Calculations on monoclinic Sb₃AlPAs₃ [Pm] with PET-OMAD-S (machine-learned potential) yield a bulk modulus of 49 GPa.
Calculations on tetragonal ordered HgSe₀.₅S₀.₅ [P-4m2] (on the lattice of Cd2SeS) with PET-MAD-S 1.6+D3(BJ) (machine-learned potential) yield a bulk modulus of 61 GPa.
With SevenNet-0 (machine-learned potential), we obtain for MnVBi2 [P-3m1] a bulk modulus of 56 GPa.
With EAM (force field), we obtain for rhombohedral Ta₂WCo₉ [R3m] a bulk modulus of 212 GPa.
When CaMg2Bi2 (P-3m1) is measured, the bulk modulus is 37 GPa (synchrotron XRD in a diamond anvil cell). With DFT-r2SCAN, we obtain for trigonal CaMg₂Bi₂ [P-3m1] a bulk modulus of 37 GPa.
With PET-OMAD-S (machine-learned potential), we obtain for tetragonal ordered Ga₀.₇₅In₀.₂₅N [I4/mmm] a bulk modulus of 208 GPa.
Experimentally, Nb (Im-3m) has a bulk modulus of 169 GPa (298 K, isothermal, ultrasonic). Calculations on bcc Nb with GFN1-xTB (tight binding) yield a bulk modulus of 99 GPa.
Calculations on orthorhombic TaCuIrCo [Pmmm] with PET-OMat-S (machine-learned potential) yield a bulk modulus of 237 GPa.
With r2SCAN+rVV10, we obtain for cubic TaIr₃ [Pm-3m] (on the lattice of FeIr3) a bulk modulus of 493 GPa.
Calculations on rhombohedral PdNiSi₄ [R-3m] with MACE-MPA-0 (machine-learned potential) (remark: doubtful: it relaxed to a cell whose proportions differ from the given one's by over 8%) yield a bulk modulus of 147 GPa.
With PET-MAD-S 1.6 (machine-learned potential), we obtain for cubic PdAl₂ [Fm-3m] a bulk modulus of 116 GPa.
Experimentally, Ti (P63/mmc) has a bulk modulus of 105.1 GPa (α (hcp)). With DFT-PBEsol, we obtain for alpha-Ti a bulk modulus of 120 GPa.
With GFN1-xTB (tight binding), we obtain for In2AlP2As [P3m1] a bulk modulus of 64 GPa.
Calculations on ScGa3Al4N8 [Pm] with PET-MAD-S 1.6 (machine-learned potential) yield a bulk modulus of 190 GPa.
With PET-OMat-S (machine-learned potential), we obtain for orthorhombic Y₃Sc₄InN₈ [Pmmm] a bulk modulus of 165 GPa.
Calculations on rhombohedral ordered HgS₀.₆Te₀.₄ [R3m] with Stillinger-Weber (force field) yield a bulk modulus of 53 GPa.
When ZrO2 (Pbca) is measured, the bulk modulus is 220 GPa (high-pressure orthorhombic-I, powder, isothermal, zero-pressure value from 10-25 GPa data, derivative assumed 5, static compression). Calculations on orthorhombic ZrO₂ [Pbca] with MACE-MPA-0 (machine-learned potential) yield a bulk modulus of 161 GPa.
With MACE-MPA-0 (machine-learned potential), we obtain for TaTiGe2Si2 [F222] a bulk modulus of 170 GPa.
With DFT-PBE, we obtain for monoclinic In₃PAsSb [Cm] a bulk modulus of 47 GPa.
With DFT-PBE, we obtain for orthorhombic HfSi [Cmmm] (on the lattice of TiSi) a bulk modulus of 244 GPa.
Calculations on cubic Pt₃Ag [Pm-3m] with BLYP yield a bulk modulus of 172 GPa.
With PET-OMat-S (machine-learned potential), we obtain for monoclinic Ti₄Pt₃PdSi₈ [Pm] a bulk modulus of 130 GPa.
Calculations on rhombohedral Hf₅CN₄ [R-3m] with MACE-MPA-0 (machine-learned potential) yield a bulk modulus of 274 GPa.
Calculations on tetragonal Sr₂ScBiO₆ [P4/mmm] with SevenNet-l3i5+D3(BJ) (machine-learned potential) yield a bulk modulus of 125 GPa.
With PET-OMat-S (machine-learned potential), we obtain for orthorhombic MnCoF₄ [Cmmm] a bulk modulus of 91 GPa.
When NbC (Fm-3m) is measured, the bulk modulus is 281 GPa (powder, synchrotron X-ray diffraction in a diamond anvil cell to 38 GPa). With DFT-PBEsol, we obtain for rock-salt NbC [Fm-3m] a bulk modulus of 321 GPa.
Calculations on KLuF4 [R-3m] with PET-MAD-S 1.6 (machine-learned potential) yield a bulk modulus of 59 GPa.
In the lab, CdSe (P63mc) shows a bulk modulus of 55 GPa. With DFT-PBEsol, we obtain for hexagonal CdSe a bulk modulus of 52 GPa.
Calculations on Mo6AlGa [Pm-3] with PET-MAD-S 1.6 (machine-learned potential) yield a bulk modulus of 183 GPa.
Calculations on Li3Zn [Fm-3m] (on the lattice of Li3Au) with PET-MAD-S 1.6 (machine-learned potential) yield a bulk modulus of 28 GPa.
Calculations on In3AlN4 [P3m1] with SevenNet-l3i5 (machine-learned potential) yield a bulk modulus of 139 GPa.
Calculations on hexagonal Ru₄GeV [P-6] with PET-OMat-S (machine-learned potential) yield a bulk modulus of 186 GPa.